crystal  symmetry  case  lab value  method  remark  result
Co1 Ru5  No. 164  (0001) biaxial strain, ε = +3%  -  MACE-MPA-0 (machine-learned potential)  -  V/N 14.0 Å3/atom
C1 Ge2 Si4  No. 8  (010) biaxial strain, ε = -3%  -  LDA  doubtful  E(ε) − E(0) 24.33 meV per atom
Hf1 O10 Zr4  No. 71  -  -  r²SCAN  -  lattice constant a 3.594 Å; cell parameter along the b axis 5.083 Å; lattice parameter c 17.97 Å; density 7.114 g cm⁻³; mean nearest-neighbour (NN) spacing 2.197 Å
tetrataenite (NiFe)  -  (001) biaxial strain, ε = -2.4%  unstrained NiFe (tetrataenite, P4/mmm): density 8.275 g/cm³ (calculated from cell); unstrained NiFe (tetrataenite, tetraauricupride type, P4/mmm): a = 2.533, c = 3.582 Å (primitive tetragonal cell, Z=1)  GGA-PBEsol  -  lattice constant a 2.417 Å; lattice parameter c 3.625 Å; density 8.984 g cm⁻³; mean nearest-neighbour (NN) spacing 2.417 Å; minimum first-shell distance around Ni 2.417 Å; distance from nickel to the furthest atom in its first coordination sphere 2.491 Å
Cs2HfCl3I3  R3m  -  -  PW91  -  computed electronic band gap 2.64 eV
Bi2 Te3  -  sheet, biaxial strain ε_∥ = +1%  -  SCAN  -  computed electronic band gap 0.94 eV
Ga4P3As  P-4m2  -0.8% biaxial strain in the (001) plane  -  LDA  -  lattice constant a 3.825 Å; lattice parameter c 10.96 Å; density 4.627 g cm⁻³; mean nearest-neighbour (NN) spacing 2.345 Å; minimum first-shell distance around Ga 2.337 Å; distance from gallium to the furthest atom in its first coordination sphere 2.397 Å
AgAu3Se2  R-3m  -  -  LAK  doubtful: it includes the strain energy of another functional's geometry  formation energy 0.14 eV/atom
O8 Si1 Y4  No. 12  at 1.5 GPa  -  r²SCAN  doubtful  directional harmonic mean hole mass ⟨1/m_h*⟩⁻¹ 3.990 m_e
Ag1 S2 Sb1  No. 160  -  Ag1 S2 Sb1 (C2/c): volume 23.17 Å³/atom (diffraction)  PET-OMat-S (machine-learned potential)  -  V/N 24.2 Å3/atom
wurtzite GaAs  P63mc  -  GaAs (F-43m): shear modulus 46.6 GPa, Young's modulus 116 GPa  RPBE+D3  -  G_Hill 40.07 GPa; polycrystalline Young's modulus (Hill) 100.0 GPa; single-crystal elastic constant C11 124.7 GPa; single-crystal elastic constant C12 43.46 GPa; single-crystal elastic constant C13 27.38 GPa
beta-quartz GeO2  P6222  -  GeO2 (rutile, P42/mnm): band gap 4.68 eV (10 K, optical absorption)  GGA-PBEsol  -  computed electronic band gap 3.21 eV
fluorite-type CoSi2  No. 225  -0.5% uniaxial strain parallel to [111]  -  r²SCAN  -  electronic DOS in a window of about ±0.2 eV centered on the Fermi energy 0.320 states/eV per atom; Fermi velocity averaged over the Fermi surface 7.926 10⁵ m/s; E(ε) − E(0) 0.260 meV per atom; axial stress under uniaxial loading (tensile positive) -1.335 GPa
Bi3 Fe2 O8 Sn1  No. 40  -  -  PBE+U  -  V/N 16.7 Å3/atom
Ga1 In2 N4 Sc1  No. 156  (0001) biaxial strain, ε = -1.2%  -  GLLB-SC  -  m_e* 0.18 m_e
Ge1 Na4 O6 Si1  No. 8  at 9 GPa  -  PBEsol+D3(BJ)-ATM  -  V/N 11.7 Å3/atom
tetragonal NbRu  -  at 3 GPa  NbRu (P4/mmm) at ambient pressure: volume 15.21 Å³/atom (diffraction)  GGA-PBE  -  V/N 15.9 Å3/atom
defect chalcopyrite ZnAl2Se4  -  -2% uniaxial strain parallel to [001]  -  LDA  -  directional harmonic mean hole mass ⟨1/m_h*⟩⁻¹ 0.398 m_e
B2 In1 P3  No. 156  -  -  GGA-PBE  -  V/N 16.2 Å3/atom
Pd1 Pt1 Si4 Ti2  No. 6  (100) biaxial strain, ε = -1.2%  -  GGA-PBE  -  electronic DOS in a window of about ±0.2 eV centered on the Fermi energy 0.415 states/eV per atom; E(ε) − E(0) 2.705 meV per atom; mean in-plane stress σ_∥ (positive = tensile) -1.895 GPa
N8 Si3 Zr3  No. 146  +2.4% biaxial strain in (0001), no Poisson relaxation  -  mBJ  -  computed lowest direct bandgap 3.180 eV
DyScTe2  R-3m  -  -  SCAN  -  electronic DOS in a window of about ±0.2 eV centered on the Fermi energy 1.082 states/eV per atom; Fermi velocity averaged over the Fermi surface 2.505 10⁵ m/s; spin polarization near the Fermi level -53.37 %; maximum local spin moment 4.348 μ_B
defect chalcopyrite CdGa2Se4  No. 82  (110) biaxial strain, ε = +0.75%  -  PET-OMat-S (machine-learned potential)  -  E(ε) − E(0) 0.638 meV per atom; mean in-plane stress σ_∥ (positive = tensile) 0.501 GPa
Mo4 S5 Se3  No. 156  (0001) biaxial strain, ε = +2%  -  PBE+D3(BJ)  -  lattice constant a 3.259 Å; lattice parameter c 24.49 Å; density 5.758 g cm⁻³; mean nearest-neighbour (NN) spacing 2.457 Å; minimum first-shell distance around Mo 2.416 Å; distance from molybdenum to the furthest atom in its first coordination sphere 2.531 Å